Calculated properties

Q: What does HSEsol give for the (11-20) face of Bi1 O6 Sc1 Sr2 (R-3) (11.6-Å-thick slab)?
A: The calculated direct band gap is 2.857 eV.

Q: What does DFT-HSE06 give for a film with its surfaces parallel to the (11-20) planes of ordered Ba0.8Ca0.2Te (approximately 10 Å thick, {110} in cubic notation, with lead replacing the outermost barium)?
A: The calculated direct band gap is 1.458 eV.

Task: estimate the DFT-r2SCAN result for the (010) surface of BiGaSe3 (P21/m) (11.7 Å film) (remark: doubtful: the cells may differ in a second way, such as a distortion that only some of them made, so their differences needn't come from the stated change).
Answer: calculated direct band gap 1.624 eV

Q: What does DFT-r2SCAN give for the (11-20) face of Hg2 Mg1 Te4 Zn1 (R3m) (11.3-Å-thick slab)?
A: The calculated direct band gap is 1.268 eV.

Task: estimate the DFT-HSE06 result for the (001) face of Bi1 O4 Y1 (P2/c) (5.4-Å-thick slab).
Answer: calculated direct band gap 3.285 eV

Q: What does DFT-HSE06 give for the (100) face of O2 Pb1 (Pnma) (12.2-Å-thick slab)?
A: The calculated direct band gap is 0.949 eV.

Q: What does mBEEF give for the (010) surface of Ba2HgO2Br2 (C2/m) (6.4 Å film)?
A: The calculated direct band gap is 3.489 eV.

Q: What does HSE06@PBE give for the (010) face of LiC2HO2 (P-1) (4.7-Å-thick slab)?
A: The calculated direct band gap is 4.524 eV.

Q: What does DFT-r2SCAN give for the (100) face of Rb1 Sb1 Sr1 (P4/nmm) (11.2-Å-thick slab)?
A: The calculated direct band gap is 1.337 eV.

Q: What does MS1 give for the (100) surface of BaI4 (P-1) (11.5 Å film)?
A: The calculated direct band gap is 1.815 eV.

Q: What does WC give for the (001) face of H4 Pt1 Sr1 (Immm) (14.0-Å-thick slab)?
A: The calculated direct band gap is 1.855 eV.

Q: What does SOGGA give for the (100) face of Ag3 P1 Te4 (Pmn2_1) (17.3-Å-thick slab)?
A: The calculated direct band gap is 0.590 eV.

Task: estimate the DFT-HSE06 result for the (010) face of ordered Cd0.5Zn0.5O (Cmc2_1) (6.3-Å-thick slab).
Answer: calculated direct band gap 1.639 eV

Q: What does HSEsol give for the (110) surface of GaNbO4 (I41md) (4.6 Å film)?
A: The calculated direct band gap is 5.011 eV.

Q: What does HSE06+D3(BJ) give for ordered WSe1.5Te0.5 (P2/m)?
A: The calculated direct band gap is 1.537 eV and the orientationally averaged effective hole mass (harmonic average) is 0.858 m_0.

Q: What does DFT-HSE06 give for the (001) face of Br1 O4 Tl1 (Pnma) (3.8-Å-thick slab)?
A: The calculated direct band gap is 5.290 eV.

Task: estimate the vdW-DF3-opt1 result for the (001) face of Ba1 Se3 (Cmcm) (8.8-Å-thick slab).
Answer: calculated direct band gap 0.670 eV
Experimentally, bulk Ba1 Se3 (P-421m) has a smallest direct gap of 1.7 eV (powder, optical absorption edge).

Q: What does DFT-HSE06 give for the (11-20) face of Al1 As1 Ca1 O1 (P6_3mc) (7.8-Å-thick slab)?
A: The calculated direct band gap is 3.007 eV.

Task: estimate the MGGAC result for Ga1 S2 (P-1).
Answer: calculated direct band gap 1.913 eV

Q: What does sX-LDA give for the (10-11) face of Cd1 O1 (P6_3/mmc) (8.2-Å-thick slab)?
A: The calculated direct band gap is 1.515 eV.
Experimentally, bulk Cd1 O1 (Fm-3m) has a smallest direct gap of 2.3 eV (approximate).

Task: estimate the DFT-HSE06 result for the (110) face of Cu2 Ge1 Hg1 S2 Te2 (Fmm2) (14.5-Å-thick slab) (remark: doubtful: the cells may differ in a second way, such as a distortion that only some of them made, so their differences needn't come from the stated change).
Answer: calculated direct band gap 0.731 eV

Task: estimate the DFT-HSE06 result for Cl1 Li1 (P4_2/mnm).
Answer: calculated direct band gap 7.284 eV
In the lab, Cl1 Li1 (Fm-3m) shows a band gap of 9.33 eV.

Q: What does DFT-HSE06 give for the (010) face of Cd2 Hg3 S1 Te4 (Cm) (9.0-Å-thick slab)?
A: The calculated direct band gap is 1.697 eV.

Task: estimate the DFT-r2SCAN result for the (010) face of Hf1 In2 O7 Si1 (Cm) (8.8-Å-thick slab).
Answer: calculated direct band gap 3.248 eV